First-principles data

Crystal; Space group; Functional; Calculated band gap [eV]; lab value
Li3Cr5MoF18; P321; r2SCAN+U; 1.40; -
Ba2AlSbO6; Fm-3m; r2SCANh; 3.33; -
cesium hexaiodotellurate; Fm-3m; r2SCANh; 2.01; optical gap = 1.59 eV (UV-vis reflectance)
Ba5Pb11F32; Pm; PBE0; 6.46; -
CsTlCu2Se2; P4mm; r2SCAN meta-GGA; 0.74; -
ZrSCl; I-4m2; HSE06 hybrid DFT; 0.25; -
Rb2ThO2Cl2; I4/mmm; HSE06 hybrid DFT; 5.03; -
Fe(OH)2F; P1; HSE06 hybrid DFT; 4.26; -